Calculated properties

crystal	symmetry	case	expt.	functional	remark	calculated bandgap [eV]
GeHf₅N₈	I4̄, No. 82	-	-	DFT-HSE06	-	2.54
Hg₅Se₂Te₃	R3m, No. 160	(001) biaxial strain, ε∥ = +3%, ε⊥ = 0	-	DFT-PBE	-	0.00
Si₃Ge₃N₈	Pm, No. 6	under biaxial strain of -1.2% in the (001) plane	-	PBE0@PBE	-	5.45
indium gallium aluminum arsenide (InGa₃Al₂As₆)	P3m1, No. 156	-	-	HSEsol	-	1.07
Ga2TeS	P-6m2	+1.5% biaxial strain in the (0001) plane	-	PBE+D3(BJ)	-	0.00
8H-zinc sulfide	-	[0001] axis strained uniaxially by +2%	unstrained ZnS (8H, P63mc): band gap 3.83 eV	DFT (LDA)	-	1.77
tetragonal germanium dioxide	-	under biaxial strain of -1% in the (001) plane	unstrained GeO2 (rutile, P42/mnm): band gap 4.68 eV	DFT-PBE	-	1.72
barium zirconium titanium oxide (Ba₃ZrTi₂O₉)	P4mm, No. 99	under biaxial strain of +2% in the (001) plane	-	DFT-PBEsol	-	1.69
Al₂PAs	F4̄3m, No. 216	-	-	TPSS	-	1.49
yttrium aluminum gallium nitride (YAl₃Ga₂N₆)	P3m1, No. 156	-	-	DFT-HSE06	-	1.63
magnesium zinc oxide (Mg₂ZnO₃)	P6̄m2, No. 187	under biaxial strain of +1% in the (0001) plane	-	DFT-r2SCAN	-	2.39
NiFe	C2/m	-1.5% biaxial strain in the (001) plane	-	DFT (LDA)	-	0.00
GeSiC2	P3m1	+3.6% biaxial strain in the (11-20) plane	-	DFT-PBEsol	-	1.73
AlB₃N₂P₂	Cm, No. 8	-	-	GFN1-xTB (tight binding)	-	0.84
TaNbAs₂O₁₀	Pm, No. 6	-	-	DFT-r2SCAN	-	1.24
tin tungsten oxide (SnWO₅)	I4mm, No. 107	-	-	HSE06@PBE	-	4.01
Li₂H₂SeO₅	P2₁, No. 4	[001] axis strained uniaxially by -2.4%	-	SCAN	-	4.67
cubic germanium telluride	Fm3̄m, No. 225	-	GeTe (distorted rock salt, R3m): band gap 0.6 eV	DFT-HSE06	doubtful: the step to a band edge, which was taken from another method's bands, may not hold here	0.55
Sn2HfGeSi2N8	Pm	-	-	HSE06@PBE	-	2.91
cobalt nickel silicide (Co₄NiSi₁₀)	Immm, No. 71	under biaxial strain of +1.6% in the (001) plane	-	DFT-r2SCAN	-	0.00
Ge2CO6	C2	on the lattice of Si2CO6	-	DFT-PBEsol	-	3.93
hafnium niobium oxide (HfNb₃O₈)	Immm, No. 71	under biaxial strain of -0.8% in the (001) plane	-	DFT-PBE	-	0.00
Pb₂OFCl	Cmme, No. 67	under biaxial strain of +2.4% in the (001) plane	-	r2SCAN0	-	4.68
lanthanum yttrium oxide (LaYO₃)	P3m1, No. 156	at the lattice parameters of LaScO₃	-	WC	-	4.10